We ran LDA+U on Ga2ZnGeN4 (space group I-42m, no. 121) ((001) in-plane biaxial strain of +1.5%) and found that its theoretical direct band gap is 1.641 eV. Measurements on unstrained Ga2ZnGeN4 (alloy, P63mc) find a band gap of 3.02 eV.